First-principles data

- 3R-NbSe2 [R3m, No. 160]: optB88-vdW DOS within ~0.2 eV of EF 1.001 states/eV per atom, avg. Fermi velocity vF 2.175 10⁵ m/s
- WCo [Pm-3m, No. 221]: HLE17 (remark: not the ground state) DOS within ~0.2 eV of EF 0.781 states/eV per atom, spin polarization P close to the Fermi level 10.82 %, maximum site-projected spin moment 1.689 μB
- T′-CuLa2O4, (100) biaxial strain, ε = -1.5%: r2SCAN (remark: without LO-TO splitting) ω_max(Γ) 500 cm^-1; vs measured: unstrained CuLa2O4 (Cmce): highest zone-centre phonon = 684 cm⁻¹ (10 K, infrared reflectance with Kramers-Kronig analysis)
- Cu2MgSiS2Se2 [Fmm2, No. 42]: B3PW91 theoretical band gap Eg 2.75 eV
- Ti2FeH2 [I4/mmm]: PBEsol lowest zone-centre optic mode frequency (negative when imaginary) 191.8 cm^-1
- Al2RuTi3 [P4/mmm, No. 123]: HSE06 DOS within ~0.4 eV of EF 0.510 states/eV per atom, maximum phonon frequency at Γ (simulation cell) 342.9 cm^-1
- Ga2IrRuLa [I-4m2, No. 119]: HSE06 DOS within ~0.2 eV of EF 0.248 states/eV per atom, polycrystalline shear modulus in the Voigt-Reuss-Hill approximation 46.18 GPa, Hill Young's modulus EH 122.8 GPa, C11 218.3 GPa, C12 87.52 GPa, C13 77.51 GPa
- NiMgO2 [Pmmm, No. 47]: DD-r²SCANH magnetic moment 0.00 Bohr magnetons per atom
- V4C3 [Cmmm, No. 65]: GFN1-xTB (tight binding) K0 171 GPa
- MoWNbTa [P4mm, No. 99]: PBEsol DOS within ~0.2 eV of EF 0.601 states/eV per atom, avg. Fermi velocity vF 7.218 10⁵ m/s, polycrystalline shear modulus in the Voigt-Reuss-Hill approximation 86.01 GPa, Hill Young's modulus EH 231.3 GPa, C11 402.2 GPa, C12 171.7 GPa; vs measured: MoWNbTa (Im-3m): Young's modulus = 220 GPa
- PbSn2C [I-42d, No. 122]: SG4 V/N 24.3 A^3/atom
- PdAg [P4/nmm, No. 129], 4/4 superlattice: HSE06 DOS within ~0.4 eV of EF 0.668 states/eV per atom